Simulation summary

compound  symmetry  system  method  computed Eg [eV]  expt.
Ni2Se3  Cmcm  -  DFT (r2SCAN)  0.38  -
SrCaZn2Cl8  I-4  -  DFT (LDA)  4.08  -
AuS2Cl  C2221  uniaxial [100] strain of +1%, laterally clamped  r2SCAN+D3(BJ)  1.22  -
Cd3Zn2Se5  I-4m2  -  DD-r2SCANH  1.95  Cd0.6Zn0.4Se (alloy, hexagonal wurtzite, P63mc): band gap = 2.2 eV (film, 300 K, optical transmission)
RhRu7  Fm-3m  -  WC  0.00  -
Pd2AlSn  P21/c  -  HISS+SOC  0.00  -
C3H12AlN  R3m  P = 3 GPa  r2SCAN+D3(BJ)  5.92  -
Ti4InN2S  P-6m2  -  hybrid DFT (HSE06)  0.00  -
copper germanium selenide (Cu2GeSe3)  Fdd2  P = 4 GPa  DFT (r2SCAN)  0.00  Cu2GeSe3 (Imm2) at ambient pressure: band gap = 0.8 eV
TiFe6Ge4Si2  P6/mmm  uniaxial [1-100] strain of +1.5%  DFT (r2SCAN)  0.00  -
Eu4MgZn3Ge4  Imm2  -  hybrid DFT (HSE06)  0.00  -
AuHg2AlS4  I-42m  lattice fixed to that of AgHg2AlS4  M06-SX  1.17  -